Computed values

Crystal; Space group; System; Theory; Remark; Result; observed
LaYRu2Co2B4; C222; -; r²SCAN; -; maximum distance from Co to its first-shell neighbors 2.051 Å; -
AlB2-type ScB2; -; (0001) biaxial strain, ε = -0.8%; HSE06; -; theoretical VBM–CBM gap 0.00 eV; unstrained ScB2 (P6/mmm): band gap = 0 eV (a metal, no gap)
Nb2TiSiC4; P3m1; +1.6% axial strain in the [11-20] direction; r²SCAN; without LO-TO splitting; highest optical phonon frequency at Γ 729 cm-1; -
CaVZnF6; P312; (0001) biaxial strain, ε = +1.2%; LDA+U; -; total magnetic moment per atom 0.33 μB/atom; -
BaLaSn2Ge2; P-3m1; -; PET-OMat-S (machine-learned potential); without LO-TO splitting; highest optical phonon frequency at Γ 167 cm-1; -
NiAl3; P-1; -; BEEF-vdW; -; atomic volume 14.3 Å³ per atom; -
Na2InNbO4; I-42m; -; r²SCAN; -; theoretical VBM–CBM gap 3.05 eV; -
2H-WTe2; P63/mmc; -1.6% uniaxial strain along [0001]; r2SCAN+rVV10; -; theoretical VBM–CBM gap 0.91 eV; WTe2 (1T' monolayer, Pmn21): band gap = 0.06 eV (monolayer, film, ARPES)